Simulation summary

Within DFT-PBE, YSc2N3 [Immm, no. 71] is found to have an incompressibility of 182 GPa.
Within PET-OMat-S (machine-learned potential), ordered FeSn0.5Si0.5 [P-6m2, no. 187] is found to have an incompressibility of 131 GPa.
Within DFT-PBEsol, InGaAl2O6 [R3] is found to have an incompressibility of 211 GPa.
Within SevenNet-l3i5 (machine-learned potential), Sc2InGaO6 [R3, no. 146] is found to have an incompressibility of 168 GPa.
B1 lutetium monoselenide was studied in DFT-r2SCAN, where its incompressibility equals 93 GPa.
HfSc3N4 [Pm-3m, no. 221] was studied in DFT-PBEsol, where its incompressibility equals 236 GPa.
HfNbZr4Ti2Si8 [Pm] was studied in PET-OMAD-S (machine-learned potential), where its incompressibility equals 144 GPa.
Within PET-OMAD-S+D3(BJ) (machine-learned potential), Ga4AlP3Sb2 [Cm, no. 8] is found to have an incompressibility of 70 GPa.
Within PET-OMat-S (machine-learned potential), AlGaS3 [R3c, no. 161] is found to have an incompressibility of 89 GPa.
Within MACE-MPA-0 (machine-learned potential), NbFeCoSi [F-43m] is found to have an incompressibility of 287 GPa.
RuIrGaAl [P4mm] was studied in PET-OMat-S (machine-learned potential), where its incompressibility equals 211 GPa.
Sn2GeS3Se3 [P31m, no. 157] was studied in PET-MAD-S 1.6+D3(BJ) (machine-learned potential), where its incompressibility equals 36 GPa.
Within PET-OMat-S (machine-learned potential), PtCdAl4 [R-3m, no. 166] is found to have an incompressibility of 85 GPa.
Ti2CrMo3N6 [P-31m, no. 162] was studied in MACE-MPA-0 (machine-learned potential), where its incompressibility equals 372 GPa.
Within MACE-MPA-0 (machine-learned potential), ordered Sn0.5Si0.5O2 [C222_1, no. 20] is found to have an incompressibility of 19 GPa.
NaLi2N3C3O3 [Cm] was studied in MACE-MPA-0 (machine-learned potential), where its incompressibility equals 26 GPa.
KMg4AsO3 [P-6m2, no. 187] was studied in SevenNet-0 (machine-learned potential), where its incompressibility equals 47 GPa.
Ga2S3 [R-3c] was studied in DFT (LDA), where its incompressibility equals 102 GPa. In the lab, Ga2S3 (Cc) shows a bulk modulus of 49 GPa (powder, high-pressure X-ray diffraction data of Lai et al.).
Within SevenNet-0 (machine-learned potential), Li2Ga2S3O [Pc, no. 7] is found to have an incompressibility of 39 GPa.
Within PET-OMat-S (machine-learned potential), Co3Ni2Si10 [R-3m, no. 166] is found to have an incompressibility of 158 GPa.
Within DFT-PBEsol, Fe3Sn [Fm-3m] is found to have an incompressibility of 172 GPa.
Within MACE-MPA-0 (machine-learned potential), ordered In0.2Ga0.8As [R3m, no. 160] is found to have an incompressibility of 58 GPa.
Within EAM (force field), PdPt3 [Pm-3m] is found to have an incompressibility of 284 GPa.
HfTiN2Br2 [P21/m] was studied in SevenNet-0+D3(BJ) (machine-learned potential), where its incompressibility equals 42 GPa.